DFT results

Experimentally, CrSe (P63/mmc) has an ordered moment of 2.9 μB (powder, for Cr, in the basal plane, neutron diffraction). When NiAs-type CrSe is calculated with BLYP (remark: not the ground state), the density of states within about 0.2 eV of the Fermi energy is 0.539 states/eV per atom, the spin polarization near the Fermi level is 34.34 % and the max. atomic spin moment ms is 3.850 μ_B.
We ran DFT (LDA) on Ag1 Hg2 In1 Y4(112̄0) (R3̄m) (film thickness 5.2 Å) and found that its electron work function is 3.05 eV.
We ran DFT (r2SCAN) on Bi1 La1 O3 (R3c) (remark: doubtful: it includes the strain energy of another functional's geometry) and found that its ΔEf is -2.52 eV/atom.
When Ag1 Au1 (R3̄m) is calculated with EAM (force field), the mean atomic volume is 17.0 Å³ per atom.